Simulation summary

MgO (space group Fm-3m); r2SCAN; V/N: 9.2 Å³ per atom; vs measured: volume = 9.35 Å³/atom (300 K, diffraction)
Mo2Fe, film with its surfaces parallel to the (001) planes, ~13 Å thick ({110} of the parent cubic lattice); optB86b-vdW; electron work function: 5.12 eV
La4Y2O9 (space group P-1), neutral vacant yttrium site (Va_{Y}), supercell size: 30 atoms; PBEsol (remark: doubtful); M_tot per cell: 2.999 μB; largest local magnetic moment (spin contribution): 0.455 μB
WMo (space group Cmmm), (100) surface, 9.4 Å film; PBE; electron work function: 4.05 eV
BiSbS3 (space group Cm), atomically thin sheet, 2L; LDA; calculated band-gap energy: 0.68 eV
layered hexagonal aluminum nitride, (10-10) facet, 8.6 Å thick; PBEsol+D3(BJ); conduction band minimum below the vacuum level: 2.90 eV; vs measured: AlN (wurtzite, P63mc): electron affinity = 1.9 eV (298 K)
NbW2MoS8 (space group Pmm2), neutral niobium-on-tungsten antisite (Nb_{W}) (site 1 of 2), supercell size: 24 atoms; GFN1-xTB (tight binding); density of electronic states g(E) within roughly 0.4 eV on either side of the Fermi level: 0.372 states/eV per atom
WGeSi (space group C2/m); PBE; lattice parameter a: 8.709 Å; b lattice parameter: 3.286 Å; unit-cell parameter c: 6.592 Å; crystal density: 10.82 g/cm3; mean NN distance: 2.632 Å; β (conventional cell): 112.2 degrees